Simulation summary

Crystal & Symmetry & System & Method & Remark & Result & lab value \\
\hline
tungsten diarsenide & C2/m, no. 12 & biaxial ε$_∥$ = -1.6%, (010) plane & DFT-PBE & - & DOS within ~0.2 eV of E$_F$ 0.406 states/eV per atom; elastic strain energy 9.253 meV per atom; avg. in-plane stress (+ = tension) -5.385 GPa & - \\
SnGeCO & R3m, no. 160 & - & SevenNet-0 (machine-learned potential) & without LO-TO splitting & ω$_{max}$(Γ) 548 1/cm & - \\
Na$_6$SiWO$_8$ & P2, no. 3 & biaxial ε$_∥$ = +0.5%, (100) plane & DFT-PBEsol & doubtful & hole effective mass m$_h$* harmonically averaged over directions 2.886 m_e & - \\
BeS$_2$ & Cccm, no. 66 & - & DFT (r2SCAN) & - & incompressibility 41 GPa & - \\
Cs$_4$BiTaCl$_{12}$ & P$\bar{3}$m1, no. 164 & - & DFT-PBE & - & V/N 37.7 Å3/atom & - \\
cubic perovskite BaRuO3 & Pm-3m & on the lattice of BaFeO3 & DFT-PBEsol & doubtful & total magnetic moment per atom 0.24 Bohr magnetons per atom & unstrained BaRuO3 (3C cubic perovskite, Pm-3m): saturation moment per atom = 0.16 μB \\
Li$_2$CoTiO$_4$ & P1, no. 1 & P1-type ordering & MACE-MPA-0 (machine-learned potential) & not the ground state & polycrystalline shear modulus in the Voigt-Reuss-Hill approximation 59.28 GPa; aggregate Young's modulus Y (VRH) 151.1 GPa; Γ-point frequency of the computational cell's topmost phonon branch 651.6 1/cm; energy relative to the C2/m ordering 4.065 meV per atom & - \\
SnTiTe$_4$ & P$\bar{3}$m1, no. 164 & under 6 GPa pressure & DFT (LDA) & - & DOS within ~0.2 eV of E$_F$ 0.583 states/eV per atom & - \\
Mg$_2$Zn$_3$Cd$_3$O$_8$ & Pm, no. 6 & - & SevenNet-l3i5 (machine-learned potential) & - & V/N 14.0 Å3/atom & - \\
Ga4Sb3Bi & P-4m2 & - & DFT-PBE & without LO-TO splitting & ω$_{max}$(Γ) 207 1/cm & - \\
alpha-scandium & - & under 3 GPa pressure & MACE-MPA-0 (machine-learned potential) & - & V/N 22.8 Å3/atom & Sc (P63/mmc) at ambient pressure: volume = 24.81 Å³/atom (diffraction) \\
IrSbS & Pca2$_1$, no. 29 & - & DFT-PBEsol & - & ε$_s$ 21.4 & - \\
Al3AsSb2 & P3m1 & +4.5% shear strain between [0001] and [1-100] & DFT-PBEsol & - & elastic strain energy 4.866 meV per atom; shearing stress 1.292 GPa & - \\
BaCaZr2O6 & P4/mmm & - & DFT-PBEsol & without LO-TO splitting & ω$_{max}$(Γ) 790 1/cm & - \\
rock-salt RbCl & Fm-3m & at 3 GPa & DFT-PBE & - & V/N 32.7 Å3/atom & RbCl (Fm-3m) at ambient pressure: volume = 35.60 Å³/atom (diffraction) \\
KLaZr$_2$O$_6$ & P4/mmm, no. 123 & - & DFT-PBE & doubtful & hole effective mass m$_h$* harmonically averaged over directions 1.657 m_e & - \\
2H-aluminum phosphide & - & +2% (0001) biaxial strain, out-of-plane dimension fixed & revPBE+D3(BJ) & - & ε$_s$ 10.3 & unstrained AlP (zincblende, F-43m): static permittivity = 9.9 \\
YHf$_2$Zr & P$\bar{6}$m2, no. 187 & under 0.5 GPa pressure & PET-MAD-S 1.6 (machine-learned potential) & - & V/N 24.5 Å3/atom & - \\
ScCd$_3$Ag$_4$ & Im$\bar{3}$m, no. 229 & - & vdW-DF-C09 & - & density of states at the Fermi level 0.509 states/eV per atom & - \\
In$_4$Al$_2$N$_3$As$_3$ & Pmm2, no. 25 & - & PET-OMAD-S (machine-learned potential) & - & V/N 19.1 Å3/atom & - \\
WReS$_4$ & P2$_1$/m, no. 11 & under 3 GPa pressure & LAK & - & DOS within ~0.4 eV of E$_F$ 0.291 states/eV per atom & - \\
HfTi3Si3Ge & Pm & +2% uniaxial strain along [001], other dimensions held & DFT-PBE & - & DOS within ~0.2 eV of E$_F$ 0.329 states/eV per atom; elastic strain energy 3.929 meV per atom; longitudinal stress in uniaxial tension (+) or compression (−) 3.988 GPa & - \\
silicon & I4/mmm, no. 139 & initial space group: Immm & DFT (LDA) & - & theoretical energy band gap 0.00 eV & Si (crystalline, Fd-3m): band gap = 1.1 eV \\
Ga3P2Sb & P3m1 & on the lattice of In3P2Sb & DFT-PBEsol & - & incompressibility 19 GPa & - \\
TeMoO$_6$ & - & two-dimensional crystal & DFT-PBEsol & doubtful: the gap is so narrow that the bands may be crossed or inverted & theoretical lowest direct band-gap energy E$_{dir}$ 0.163 eV & - \\
GaAlAsSb & P3m1, no. 156 & same cell size and shape as GaAlPSb & PBE+D3 & - & incompressibility 74 GPa & - \\
cadmium oxide & Fm$\bar{3}$m, no. 225 & - & DFT (r2SCAN) & without LO-TO splitting & ω$_{max}$(Γ) 270 1/cm & highest zone-centre phonon = 262 cm⁻¹ (rocksalt, infrared measurements) \\
BeHgZnTe$_3$ & Cm, no. 8 & - & MACE-MPA-0+D3(BJ) (machine-learned potential) & - & V/N 28.1 Å3/atom & - \\
rock-salt AgCl & Fm-3m & at 1 GPa & DFT-PBEsol & - & electron effective mass m* 0.25 m_e & AgCl (Fm-3m) at ambient pressure: electron mass = 0.43 m_e (polaron) \\
Hf$_3$NiSi$_4$ & Pm, no. 6 & - & DFT-PBE & doubtful: it includes the strain energy of another functional's geometry & formation energy -0.55 eV/atom & - \\
Mn$_7$SbO$_{12}$ & Cm, no. 8 & - & DFT (r2SCAN) & - & total magnetic moment per atom 1.40 Bohr magnetons per atom & - \\
Li$_2$SnN$_2$ & P$\bar{3}$m1, no. 164 & - & r2SCAN+rVV10 & - & V/N 9.9 Å3/atom & - \\